* PZT 50/50 (R3m, rhombohedral): r2SCAN energy of formation -2.66 eV/atom
* GaN2Y (R3m, rhombohedral): WC mean electron mass 0.15 m_e
* Ti6AgAu (P4/mmm), P4/mmm order with 67% unlike pairs: EAM (force field) volume 18.0 Å³/atom
* 6H-silicon carbide, -0.8% biaxial strain in the (0001) plane: Vashishta (force field) energy relative to the unstrained cell 2.051 meV/atom, mean in-plane stress, positive in tension -3.915 GPa
* HfN2V (Imm2, orthorhombic), on the lattice of NbVN2: r2SCAN net moment 0.24 μB/atom
* Nb5S4 (I4/m, tetragonal): r2SCAN density of states within about 0.2 eV of the Fermi level 0.503 states/eV per atom
* Fe2MnO8V2 (Cmce, orthorhombic): PBE+U largest spin moment on one atom 4.570 μB
* YSc3AlN5 (Cm), +0.5% biaxial strain in the (010) plane: SCAN volume 11.7 Å³/atom
* MoH (P42/mmc): PBE density of states within about 0.2 eV of the Fermi level 0.539 states/eV per atom, mean Fermi velocity 5.053 10⁵ m/s
* CaBr2 (Pnnm), on the lattice of CaCl2: PBEsol0 computed smallest direct gap 6.265 eV
* Pb4SSeTe2 (Pmm2, orthorhombic): GFN1-xTB (tight binding) (remark: without LO-TO splitting) top optical phonon 233 cm-1
* CoPd (R-3m): PBE net moment 1.08 μB/atom; vs experiment: CoPd (alloy, Fm-3m): saturation moment per atom 1.165 μB (magnetic induction)
* GeZrO3 (Pm-3m): PBEsol Poisson's ratio (Hill average) 0.320, longitudinal speed of sound in a polycrystal 7.147 km/s, transverse speed of sound in a polycrystal 3.680 km/s, elastic Debye temperature 514.2 K
* chromium diboride (P63/mmc, hexagonal): MACE-MPA-0 (machine-learned potential) elastic constant C44 205.7 GPa, Poisson's ratio (Hill average) 0.227, longitudinal speed of sound in a polycrystal 10.82 km/s, transverse speed of sound in a polycrystal 6.433 km/s, elastic Debye temperature 1068 K; vs experiment: CrB2 (P6/mmm): Poisson's ratio 0.207 (300 K, Hill average of measured elastic constants), Debye temperature 690 K (calorimetric, low temperature, acoustic modes only convention, low-temperature heat capacity)
* SrYCo4C4 (F222), -3% biaxial strain in the (001) plane: PBEsol volume 10.9 Å³/atom
* CsF6RbSn (P-3m1, trigonal), P-3m1 order with 0% unlike pairs: PBEsol energy of formation -2.77 eV/atom
* AlGaIn2O6 (R3, rhombohedral): vdW-DF-cx (remark: doubtful: it includes the strain energy of another functional's geometry) energy of formation -2.21 eV/atom
* beta-tin monoselenide (Cmcm, orthorhombic), -1% biaxial strain in the (010) plane: rev-vdW-DF2 volume 26.4 Å³/atom; vs experiment: unstrained SnSe (Fm-3m): volume 27.27 Å³/atom (diffraction)
* SnO (Cmc21), at 6 GPa: rev-vdW-DF2 longest distance from O to its first shell of neighbours 2.406 Å, change in volume -13.87 %
* WMo3N4 (Fmm2): MACE-MPA-0 (machine-learned potential) transverse speed of sound in a polycrystal 4.410 km/s, elastic Debye temperature 680.6 K
* cubic perovskite SRO: PBEsol density 6.590 g/cm³, mean distance to the nearest neighbour 2.115 Å, lattice constant a 3.907 Å, shortest distance from Ru to another atom 1.954 Å; vs experiment: SrRuO3 (orthorhombic, Pnma): density 6.484 g/cm³
* Mn2SSe (P3m1, trigonal), +0.8% biaxial strain in the (10-10) plane: PBEsol (remark: not the ground state) mean Fermi velocity 1.735 10⁵ m/s, largest spin moment on one atom 4.220 μB, energy relative to the unstrained cell 0.369 meV/atom, mean in-plane stress, positive in tension 0.495 GPa
* In2SSe (R3m, rhombohedral), -0.75% uniaxial strain along [0001]: LDA lowest optical phonon at the zone centre (negative if imaginary) 43.14 cm⁻¹
* Sr3Mg2Gd2Sb6 (Pbam): PBE+U energy of formation -0.82 eV/atom